[GGA-PBEsol] GaBAsSb (space group #156) (remark: without LO-TO splitting): highest-frequency Γ mode without LO–TO splitting = 713 cm-1
[GGA-PBEsol] WMo₃N₄ (space group #42): DOS within ~0.4 eV of E_F = 0.533 states/eV per atom
[DFT-LDA] TiMo2Ni9 (space group R3m), +0.5% uniaxial strain along [0001]: DOS within ~0.4 eV of E_F = 0.867 states/eV per atom
[GGA-PBE] Mo₂CoNiSi₂ (space group #166), +2% biaxial strain in the (0001) plane: DOS within ~0.2 eV of E_F = 0.592 states/eV per atom
[HSE06@PBE] SnSO₄ (space group #62), at 9 GPa: computed band gap E_g = 4.68 eV
[GGA-PBEsol] MnCo₄Ni₃ (space group #115): net spin moment = 1.44 μB per atom
[GGA-PBE] WSiC₂ (space group #186): DOS within ~0.2 eV of E_F = 0.365 states/eV per atom
[GGA-PBE] AuAlO2 (space group R-3m) (remark: doubtful): DOS within ~0.2 eV of E_F = 0.040 states/eV per atom
[MACE-MPA-0 (machine-learned potential)] HfZr₂S₆ (space group #164): stiffness matrix element C44 = 28.64 GPa
[GGA-PBE] Sn4SSe7 (space group Pm) (remark: doubtful: it includes the strain energy of another functional's geometry): heat of formation = -0.18 eV/atom
[EAM (force field)] CoPt₂Ni (space group #65): B_0 = 224 GPa
[GGA-PBEsol] Rh₂Bi (space group #225): atomic volume = 19.1 Å^3/atom
[GGA-PBE] HfZrO₄ (space group #115), -1.5% biaxial strain in the (001) plane (remark: without LO-TO splitting): highest-frequency Γ mode without LO–TO splitting = 672 cm-1
[GGA-PBEsol] PdAuSn₈ (space group #21), -1.6% uniaxial strain along [010]: a = 6.508 Å, b-axis lattice constant = 11.32 Å, length of lattice vector c = 6.522 Å, crystal density = 8.657 g/cc, mean nearest-neighbor separation = 2.791 Å, shortest bond length from Au to its first coordination sphere = 2.846 Å
[MACE-MPA-0 (machine-learned potential)] Mg₃ZnO₄ (space group #166): elastic-constant Debye temperature T_D = 710.3 K
[GGA-PBE] Rb₂WCl₆ (space group #225) (remark: without LO-TO splitting): highest-frequency Γ mode without LO–TO splitting = 336 cm-1 [lab value: highest zone-centre phonon 348 cm⁻¹ (powder, Raman)]
[r²SCAN] YGa₃ (space group #221): DOS within ~0.2 eV of E_F = 0.389 states/eV per atom
[r²SCAN] La₂C₃ (space group #220), +1.6% biaxial strain in the (001) plane: DOS within ~0.4 eV of E_F = 0.619 states/eV per atom
[rev-vdW-DF2] Ge₂SbGaTe₅ (space group #156), -0.75% biaxial strain in the (0001) plane: DOS within ~0.2 eV of E_F = 0.318 states/eV per atom
[AM05] TiCoNiSi₆ (space group #156), +2% uniaxial strain along [1-100] (remark: doubtful: the average over energy may be far from the value at the Fermi level itself, and can even change the other way): DOS within ~0.2 eV of E_F = 0.256 states/eV per atom
[optB88-vdW] HfSi4C5 (space group P3m1) (remark: doubtful: it includes the strain energy of another functional's geometry): heat of formation = -0.19 eV/atom
[RPBE] Co₂GaAl (space group #123), +2% biaxial strain in the (110) plane: atomic volume = 12.4 Å^3/atom
[r²SCAN+SOC] ThB₆ (space group #221): DOS within ~0.2 eV of E_F = 0.207 states/eV per atom
[optB88-vdW] rock-salt LaS (space group Fm-3m): DOS within ~0.2 eV of E_F = 0.588 states/eV per atom, mean Fermi speed = 6.854 10⁵ m/s, Voigt–Reuss–Hill shear modulus = 40.48 GPa, Hill-averaged Young's modulus = 104.4 GPa, stiffness matrix element C11 = 201.0 GPa, stiffness matrix element C12 = 23.36 GPa
[GGA-PBEsol] Pb₄SSe₂Te (space group #8): atomic volume = 28.9 Å^3/atom
[r²SCAN] Si₅C₃ (space group #8), -2.4% biaxial strain in the (001) plane, other dimensions held: DOS within ~0.2 eV of E_F = 0.108 states/eV per atom, ⟨σ_∥⟩ (tension positive) = -9.267 GPa
[r²SCAN] LiMg (space group P4/mmm): B_0 = 26 GPa
[HSE06@PBE] Cs₂PdC₂ (space group #164), at 1 GPa: computed direct gap E_g,dir = 2.819 eV
[GGA-PBE] GeSiN₂O (space group #8), +2% uniaxial strain along [010]: a = 5.635 Å, b-axis lattice constant = 9.350 Å, length of lattice vector c = 5.021 Å, crystal density = 3.634 g/cc, mean nearest-neighbor separation = 1.727 Å, shortest bond length from O to its first coordination sphere = 1.656 Å
[GGA-PBE] PtAg₃ (space group #221): mean Fermi speed = 8.431 10⁵ m/s, direction-averaged Drude plasma frequency = 6.778 eV, ρ_0λ averaged over transport directions = 10.62 10⁻¹⁶ Ω m²
[GGA-PBE] Co₄Al₃Fe (space group #123): computed band gap E_g = 0.00 eV
[GGA-PBEsol] Cr₂NCl (space group #156) (remark: doubtful): atomic volume = 12.2 Å^3/atom